DFT results

When B20 CoSi (space group P213) (-2.4% uniaxial strain along [110]) is calculated with DFT (r2SCAN), the volume is 10.4 Å³ per atom.
We ran LAK on IrCrTa₂ (space group P4/mmm, tetragonal) (ε_biax = -1.2% in the (001) plane) and found that its calculated band gap is 0.00 eV.
We ran DFT (LDA) on fluorite-type MgF₂ and found that its volume is 9.5 Å³ per atom. As measured, MgF2 (P42/mnm) has a volume of 10.88 Å³/atom (diffraction).
When InAuSb (space group P4/nmm, tetragonal) is calculated with MACE-MPA-0 (machine-learned potential), the shear modulus (Hill average) is 4.86 GPa, the Young's modulus (Hill average) is 14.22 GPa, the elastic constant C11 is 71.66 GPa, the elastic constant C12 is 65.58 GPa, the elastic constant C13 is 50.57 GPa and the elastic constant C33 is 90.54 GPa.
We ran DFT (r2SCAN) on TiW₂Si₂C₅ (space group R3m, rhombohedral) (uniaxial strain ε = +2% along [0001]) (remark: without LO-TO splitting) and found that its highest zone-center phonon is 765 cm⁻¹.
We ran DFT (r2SCAN) on CdSnGeZnSe₄ (space group Pm, monoclinic) and found that its electron effective mass is 0.29 electron masses.
When AlZnPt₂ (space group P4/mmm, tetragonal) is calculated with DFT (PBEsol), the formation energy is -0.79 eV per atom.
We ran MACE-MPA-0 (machine-learned potential) on WTaTi₂N₄ (space group I4/mmm, tetragonal) and found that its shear modulus (Hill average) is 74.72 GPa, its Young's modulus (Hill average) is 206.7 GPa, its elastic constant C11 is 578.1 GPa, its elastic constant C12 is 152.6 GPa, its elastic constant C13 is 141.3 GPa and its elastic constant C33 is 626.2 GPa.
We ran mBEEF on Ta₃Nb₂ (space group C2/m, monoclinic) (lattice fixed to that of Nb₂Mo₃) and found that its density of states within about 0.2 eV of the Fermi level is 1.250 states/eV per atom.
We ran SevenNet-l3i5+D3(BJ) (machine-learned potential) on Al₃B₃As₄Sb₂ (space group P3m1, trigonal) (ε_biax = -1.5% in the (0001) plane) and found that its energy relative to the unstrained cell is 3.094 meV/atom and its mean in-plane stress, positive in tension is -1.721 GPa.
We ran DFT (r2SCAN) on PbBi2TiO6 (space group R3) and found that its lowest optical phonon at the zone centre (negative if imaginary) is 78.41 cm⁻¹, its mean electronic relative permittivity is 6.686, its long-wavelength refractive index (mean over directions) is 2.586 and its birefringence (extraordinary less ordinary index) is -0.203.
We ran HSEsol on omega-Nb and found that its density of states within about 0.2 eV of the Fermi level is 0.807 states/eV per atom and its mean Fermi velocity is 5.493 10⁵ m/s.
When V₂HfC₂ (space group R3̄m, rhombohedral) is calculated with AM05, the volume is 11.3 Å³ per atom.
When Ge₂SiN₄ (space group R3m, rhombohedral) is calculated with hybrid DFT (HSE06), the calculated band gap is 3.30 eV.
When WHfVO6 (space group P2) is calculated with hybrid DFT (HSE06), the formation energy is -2.48 eV per atom.
We ran DFT (r2SCAN) on HfTiSi2C4 (space group P3m1) and found that its formation energy is -0.19 eV per atom.
We ran DFT (PBEsol) on CdCaSrAsSb (space group Cmc2₁, orthorhombic) (uniaxial strain ε = +1% along [100]) and found that its volume is 28.5 Å³ per atom.
We ran DFT (PBEsol) on Cd2Ni3Si (space group R-3m) (remark: without LO-TO splitting) and found that its highest zone-center phonon is 402 cm⁻¹.
When Ni₂IrNbTa₂ (space group I4mm, tetragonal) is calculated with SOGGA, the volume is 14.4 Å³ per atom.
We ran DFT (LDA) on ZnMg₂O₃ (space group I4/mmm, tetragonal) (uniaxial [001] strain of +1.6%, laterally clamped) and found that its calculated smallest direct gap is 3.246 eV.
When SnLiCsCl₆ (space group P312, trigonal) is calculated with PBEsol+D3(BJ), the volume is 29.7 Å³ per atom.
When SnPtPd₂ (space group P4/mmm, tetragonal) is calculated with rVV10, the elastic Debye temperature is 273.7 K.
We ran DFT (PBEsol) on CuSiSbS (space group R3m, rhombohedral) (remark: without LO-TO splitting) and found that its highest zone-center phonon is 527 cm⁻¹.
We ran hybrid DFT (HSE06) on SnSrCs₂Te₄ (space group I4̄2m, tetragonal) (lattice fixed to that of Rb₂SrSnTe₄) and found that its calculated smallest direct gap is 2.139 eV.